Calculated properties

r2SCAN meta-GGA gives Cr2Hf (No. 227) a theoretical band-gap energy of 0.0 eV. HSE06+D3(BJ) gives AgAuO2 (P21/m) (2 + 2 superlattice) a theoretical band-gap energy of 0.5 eV. HISS predicts that Pb2SeS (P4/mmm) (1 + 1 superlattice) has a theoretical band-gap energy of 0.8 eV. Measurements on PbS0.5Se0.5 (alloy, Fm-3m) find a band gap of 0.33 eV (300 K). B1WC gives Mg2SrAsP (No. 67) (2 + 2 superlattice) a theoretical band-gap energy of 1.2 eV. BLYP gives MgHf2In (P4/mmm) a theoretical band-gap energy of 0.0 eV. WC gives PdNiTl2Cs2Se4 (No. 25) (1 + 1 superlattice) a theoretical band-gap energy of 0.2 eV. HSE06 hybrid DFT predicts that a free-standing 2D crystal of MnSeTe (two layers, parallel, Se over Se) has a theoretical band-gap energy of 0.0 eV. HSE06 hybrid DFT gives nickel digermanide (No. 58) a theoretical band-gap energy of 0.0 eV. HSE06 hybrid DFT gives PtMnSe2S2 (No. 10) (4 + 4 superlattice) a theoretical band-gap energy of 0.0 eV. RS-DDH+SOC gives ordered Hf0.5Zr0.5O2 (No. 6) (1 + 1 superlattice) a theoretical band-gap energy of 5.7 eV. DFT-LDA predicts that Pt3Zn3Ta2 (No. 25) (1 + 1 superlattice) has a theoretical band-gap energy of 0.0 eV. HSE12s gives In2Ag (No. 194) a theoretical band-gap energy of 0.0 eV. As measured, In2Ag (C16, I4/mcm) has a band gap of 0 eV (a metal, no gap). r2SCAN meta-GGA predicts that V10PtRh (Pmma) (2 + 2 superlattice) has a theoretical band-gap energy of 0.0 eV. HSE06 hybrid DFT gives Ir4WV (No. 13) (2 + 2 superlattice) a theoretical band-gap energy of 0.0 eV. DFT-LDA gives PtPdB (No. 31) (1 + 1 superlattice) a theoretical band-gap energy of 0.0 eV. GW (G0W0@HSE06) predicts that ordered ZnTe0.5Se0.5 (No. 122) has a theoretical band-gap energy of 2.6 eV. Measurements on ZnTe0.5Se0.5 (alloy, F-43m) find a band gap of 2.12 eV. DD-r²SCANH predicts that ordered Zn0.5Cd0.5Se (No. 160) (1 + 1 superlattice) has a theoretical band-gap energy of 1.9 eV. When Zn0.5Cd0.5Se (alloy, F-43m) is measured, the band gap is 2.1 eV (experimental value quoted from Adachi's 2009 compilation). DFT-LDA predicts that Nb2Cd3Ir3 (R-3m) (1 + 1 superlattice) has a theoretical band-gap energy of 0.0 eV. HSEsol gives MnFeNi4GaSi (P4/mmm) (3 + 3 superlattice) a theoretical band-gap energy of 0.0 eV. HSE06 hybrid DFT predicts that Cu3YP2 (No. 164) has a theoretical band-gap energy of 0.0 eV. r²SCAN+rVV10 predicts that InPd3 (No. 221) has a theoretical band-gap energy of 0.0 eV. r2SCAN meta-GGA gives hcp silver a theoretical band-gap energy of 0.0 eV. Measurements on Ag (phase not stated) find a band gap of 0 eV (a metal, no gap). HSE06 hybrid DFT predicts that 3R-copper aluminum oxide has a theoretical band-gap energy of 3.5 eV. GGA-PBEsol predicts that ZnIrTiMg (No. 216) has a theoretical band-gap energy of 0.0 eV.